compound  space group  system  theory  remark  atomic volume [Å3/atom]  experimental value
SnGe2SiSe8  P-4  -  MACE-MPA-0 (machine-learned potential)  -  29.7  -
Nb-W compound Nb₃W₅  Im3̄m  biaxially strained by -2.4% in the (001) plane  r2SCAN meta-GGA  -  16.1  -
Ru₂Ge (ruthenium germanide)  P6₃/mmc  -  PET-OMat-S (machine-learned potential)  -  14.2  -
CdHg3S4  Pc  -  HSE06 hybrid DFT  -  26.0  -
Zr4Au4AlGa3  P-43m  +1% uniaxial strain along [001]  r²SCAN+SOC  -  20.5  -
Ti-Nb-Cu compound Ti₂NbCu₆  P6/mmm  at a pressure of 4.5 GPa  r2SCAN meta-GGA  -  12.8  -
C₆H₆N₂O₂  Pna2₁  at a pressure of 2 GPa  r²SCAN+D3(BJ)  -  8.2  C6H6N2O2 (Pna21) at ambient pressure: volume = 9.22 Å³/atom (100 K, diffraction)
Ba-Ag-Cu-Bi compound BaAgCuBi₂  P4/nmm  -  r2SCAN meta-GGA  -  27.3  -
Cd₂Pb₂SbPAs₂  P1  -  PET-OMAD-S (machine-learned potential)  -  30.1  -
Sc₂InGaN₄ (scandium indium gallium nitride)  Ima2  at a pressure of 5 GPa  r2SCAN meta-GGA  -  13.6  -
Pt2PdCo3  P3m1  -  EAM (force field)  -  13.2  -
full-Heusler MnCo₂Al  -  -  r2SCAN meta-GGA  -  11.3  -
Sc-Pt-Cd compound ScPt₂Cd  P4/mmm  -  WC  -  16.8  -
RbAmO₂F₂  R3̄m  biaxially strained by +2.25% in the (112̄0) plane  r2SCAN meta-GGA  doubtful: the cells may be in different spin or electronic states, so their differences needn't come from the stated change  17.6  -
KAu₂P (potassium gold phosphide)  I4̄2d  -  DFT (PBEsol)  -  29.9  -
Fe-Co-Pt-Ni compound Fe₂Co₃Pt₂Ni  Pmm2  -  r2SCAN meta-GGA  -  12.3  -